DFT results

According to PET-MAD-S 1.6 (machine-learned potential), As2 Ga3 Sb1 in I-4m2 has an enthalpy of formation of -0.35 eV atom⁻¹.
At the PET-OMAD-S (machine-learned potential) level, C3 In1 V4 in P6$_{3}$/mmc shows an enthalpy of formation of -0.52 eV atom⁻¹.
According to DFT (r2SCAN), defect chalcopyrite HgGa$_{2}$S$_{4}$ (remark: doubtful: it includes the strain energy of another functional's geometry) has an enthalpy of formation of -0.67 eV atom⁻¹.
According to DFT (PBE), P1 Pb1 Sb1 Sn1 in R3m has an enthalpy of formation of 0.19 eV atom⁻¹.
According to DFT-LDA, Al1 Ga1 In1 Sb3 in Cm (started as Cm (form 2)) has an enthalpy of formation of -0.15 eV atom⁻¹.
At the DFT (PBEsol) level, As1 Nb2 O10 Ta1 in P4mm shows an enthalpy of formation of -2.24 eV atom⁻¹.
According to SevenNet-l3i5 (machine-learned potential), Al2 Ga1 O6 Sc1 in R3 (R3 order with 50% unlike pairs) has an enthalpy of formation of -2.80 eV atom⁻¹.
According to DFT (r2SCAN), Hf1 O4 Si1 in Imm2 has an enthalpy of formation of -3.30 eV atom⁻¹. In the lab, Hf1 O4 Si1 (I41/amd) shows a formation enthalpy of -2050 kJ/mol (powder, 298 K, drop solution calorimetry).
According to DFT (PBE), SrFe3Si2 in Imma has an enthalpy of formation of -0.23 eV atom⁻¹.
According to DFT (PBEsol), Ca1 Hf2 O6 Sr1 in P4/mmm has an enthalpy of formation of -3.31 eV atom⁻¹.
At the DFT (r2SCAN) level, O6 Sr2 Ta1 Ti1 in P4/mmm (remark: doubtful: it includes the strain energy of another functional's geometry) shows an enthalpy of formation of -3.36 eV atom⁻¹.
At the LAK level, Ge2 Ni1 Pd5 Si1 in Pm (remark: doubtful: it includes the strain energy of another functional's geometry) shows an enthalpy of formation of -0.39 eV atom⁻¹.